Calculated properties

Within DFT-r2SCAN, Er$_2$CuCd (space group Fm$\bar{3}$m) is found to have a volume of 22 Å³/atom.

Within r2SCAN+rVV10, BiSc$_3$S$_6$ (space group Fdd2) is found to have a volume of 23 Å³/atom.

CuAu-type CuGaTe$_2$ was studied in DFT-HSE06, where its volume equals 28 Å³/atom.

Within DFT-r2SCAN, YAuIn (space group P-62m) is found to have a volume of 23 Å³/atom. In the lab, it shows a volume of 22.24 Å³/atom (diffraction).

Within r2SCAN+rVV10, Ba$_2$In$_2$Se$_5$ (space group Pbca) is found to have a volume of 31 Å³/atom. Experimentally, it has a volume of 30.57 Å³/atom (diffraction).

InGeSe$_3$ (space group P$\bar{3}$1m) was studied in DFT-r2SCAN, where its volume equals 27 Å³/atom.

YWN$_2$ (space group P$\bar{1}$) was studied in r2SCAN+rVV10, where its volume equals 12 Å³/atom.

Within DFT-r2SCAN, HfTiZnN (space group P6$_3$mc) is found to have a volume of 14 Å³/atom.

ThSbSe (space group P4/nmm) was studied in r2SCAN+rVV10, where its volume equals 27 Å³/atom.

HfNiP (space group Pnma) was studied in DFT-r2SCAN, where its volume equals 14 Å³/atom.

Sc2Ni3 (space group Cmce) was studied in DFT-r2SCAN, where its volume equals 15 Å³/atom.

Within DFT-r2SCAN, Hg$_2$BeTe$_3$ (space group Cmc2$_1$) is found to have a volume of 30 Å³/atom.

Ga(IO$_3$)$_3$ (space group P6$_3$) was studied in DFT-r2SCAN, where its volume equals 15 Å³/atom. Measurements on Ga(IO3)3 (P63) find a volume of 14.56 Å³/atom (290 K, diffraction).

Th2C (space group R-3m) was studied in DFT-r2SCAN, where its volume equals 25 Å³/atom.

Within DFT-r2SCAN, Zr$_2$Ru$_3$Ga$_9$ (space group Cmcm) is found to have a volume of 16 Å³/atom.

Within r2SCAN+U, Ca4MnFe3O10 (space group P21/c) is found to have a volume of 12 Å³/atom.

CaPt2Ge2 (space group P4/nmm) was studied in DFT-r2SCAN, where its volume equals 19 Å³/atom.

Within DFT-r2SCAN, beta-FeB is found to have a volume of 8 Å³/atom. In the lab, FeB (Pnma) shows a volume of 8.23 Å³/atom (300 K, diffraction).

Within DFT-r2SCAN, Ba3CaGe3 (space group Cmcm) is found to have a volume of 34 Å³/atom.

SiAs$_4$Se$_8$ (space group C2) was studied in r2SCAN+rVV10, where its volume equals 37 Å³/atom.

Within DFT-r2SCAN, Fe2Rh5Ge (space group P4/mmm) is found to have a volume of 13 Å³/atom.

La$_4$Ti$_3$O$_{12}$ (space group R$\bar{3}$) was studied in DFT-PBEsol, where its volume equals 12 Å³/atom. Experimentally, it has a volume of 12.33 Å³/atom (diffraction).

Ca$_2$CuNiN$_2$ (space group Pmmm) was studied in DFT-r2SCAN, where its volume equals 15 Å³/atom.

SrCdBiH (space group P4/nmm) was studied in r2SCAN+rVV10, where its volume equals 24 Å³/atom.

Within HSE06+D3, Bi$_3$B$_5$O$_{12}$ (space group Pnma) is found to have a volume of 12 Å³/atom. Measurements on it find a volume of 11.72 Å³/atom (diffraction).

K$_4$ThO$_4$ (space group P$\bar{1}$) was studied in DFT-r2SCAN, where its volume equals 23 Å³/atom.

Within rev-vdW-DF2, NdPa$_2$O$_6$ (space group P$\bar{3}$m1) is found to have a volume of 14 Å³/atom.

rhombohedral GeSe was studied in r2SCAN+rVV10, where its volume equals 23 Å³/atom. Experimentally, GeSe (Pnma) has a volume of 22.57 Å³/atom (diffraction).

Ta2Mo (space group I4/mmm) was studied in r2SCAN+rVV10, where its volume equals 17 Å³/atom.

Bi2TiO5 (space group Cmc21) was studied in HSEsol, where its volume equals 15 Å³/atom.

Within r2SCAN+U, GeVO(PO4) (space group P21/c) is found to have a volume of 12 Å³/atom.

Within DFT-r2SCAN, Nd$_4$HgS$_2$ (space group Cmcm) is found to have a volume of 28 Å³/atom.